First-principles data

At the RPBE level, Se-site O neighboring Se-site P in 2H-WSe2 (2H polytype, at the measured lattice, charge 0, C1 symmetry, local vibrational mode: the 2nd highest of 7) shows a harmonic wavenumber ν̃ of 474 cm^-1.
According to harmonic transition-state theory on optB88-vdW//rev-vdW-DF2, the elementary step AlH(CH3)I* → Al(CH3)I* + H* on the Al/Cu-terminated η2-CuAl(001) surface, with cell axes ordered b < c < a (remark: the same calculation in rev-vdW-DF2 missed its lab check on barriers; no saddle was found on the path) has a log10(k_1/s⁻¹), forward step, T = 200 °C of 8.5, a log10(k_1/s⁻¹), forward step, T = 300 °C of 9.5, a log10(k_1/s⁻¹), forward step, T = 400 °C of 10.3, a log10 of the reverse rate coefficient in s⁻¹ per surface site at 300 °C, for unit coverages of the reacting species of 11.3 and a log10 of the reactive uptake coefficient per gas-surface collision at T = 300 °C of 0.0.
According to r2SCAN+rVV10//rev-vdW-DF2, H2O adsorbed on Al/Rh-terminated RhAl(110) precovered with 3.0 AlCl per nm² (1.01 nm² cell) (remark: the same calculation in rev-vdW-DF2 missed its lab check on clean surfaces; the search may have missed a lower arrangement of the layer) has an adsorption energy, with more negative values meaning stronger binding of -0.82 eV and an adsorption energy penalty vs. the clean surface (positive = weaker binding) of -0.22 eV.
According to DFT (r2SCAN), interstitial Li at the Ga core of the perfect 60° dislocation in GaP [F-43m] (Burgers vector 1/2⟨110⟩, line along ⟨110⟩, glide plane (111), core structure: glide set, with a 5/7 ring and a single period, one defect per 15.4 Å of line) (remark: this method missed its lab check in Si; the core shifts or is rebuilt, so it depends on the defects' spacing; includes the potential of a charged line, which depends on the cell) has an E_b to the dislocation (E_b > 0 attractive), E_F − E_VBM = 0.22 eV of 0.03 eV and an E_b to the dislocation (E_b > 0 attractive), E_F − E_VBM = 1.11 eV of 0.72 eV.
According to RPBE on r2SCAN geometries, the recoil ejection of Ru from the surface of initially bare Ru(0001), then modified (added O: 1.3 per nm²) (kick along the outward normal to the Ru atom, which has 9 Ru-Ru and 1 Ru-O bonds to the surface and lies 1.09 Å below the highest atom, 0.76 nm² cell at 0 K) (remark: the same calculation in r2SCAN missed its lab check on differences between elements' cohesive energies) has an energy cost of removing a neutral ruthenium atom with all atomic positions fixed of 7.64 eV.
At the hybrid DFT (HSE06) level, V_N near the interface of coherently strained Al0.5Ga0.5N on GaN(0001) (3.5 Å into the Al0.5Ga0.5N from interface 1, the Ga-face (0001) of GaN against Al0.5Ga0.5N, site bonded to 2 Al + 2 Ga) (remark: one site in one model; this method missed its lab check; includes rebonding) shows a ΔQ (+3/+1) of 7.0 amu^½ Å.
According to rev-vdW-DF2, Mn(C9H9S)(CO)3(cr) (crystalline molecular solid, P21/m symmetry, primitive-cell Z = 2) (remark: this method missed its lab check on differences between like compounds) has a Δ_subE_ZPE of -3.8 kJ/mol.
According to optB88-vdW//rev-vdW-DF2, the elementary step SiH3Cl* → SiH2Cl* + H* on RuSi(110) (CsCl structure, Ru/Si termination) precovered with 14.4 Si nm⁻² (A = 0.97 nm²) (remark: not checked against measurements; the surface itself rearranges) has a reaction energy with each species adsorbed separately of -0.55 eV.
At the DFT (r2SCAN) level, an interstitial Cl atom in α-TeO2 (remark: this charge state isn't settled) shows a nearest-neighbour Cl–O distance, charge state +3 of 1.70 Å.
At the r2SCAN+rVV10 level, the ligand transfer F* + AlCl(CH3)2 → CH3* + AlFCl(CH3), which hands CH3 to a top Ba atom (originally bonded to 7 F) on BaF2(111) slab (cell area 1.48 nm²) (remark: this method missed its lab check on barriers; a higher saddle may lie on the way; a lower path may exist) shows an intrinsic activation energy (relative to the adsorbed reactant) of 2.75 eV, a ΔE_TS (relative to the separated reactants) of 0.58 eV, a backward barrier from the adsorbed product state of 1.84 eV and a maximum energy climb along the path through desorption, from any state to a later one of 3.34 eV.
According to DFT (r2SCAN), Ni-site W at the Σ11 symmetric tilt grain boundary with (113) boundary plane and [1-10] tilt axis in fluorite NiSi2 (Ni-site substitution at the site of greatest compression, GB area per solute 0.72 nm²) (remark: not checked against measurements) has a segregation energy relative to a substitutional site in bulk NiSi2 (negative = favorable segregation) of 0.47 eV.
At the DFT-PBEsol level, TiSi2 [Cmcm, No. 63] (C49-type, axis setting a < c < b) shows an a of 3.516 Å, a lattice parameter b of 13.351 Å and a lattice parameter c of 3.559 Å. As measured, TiSi2 (Cmcm) has a = 3.55, b = 13.49, c = 3.55 Å (film, X-ray diffraction, on the paper's own axes).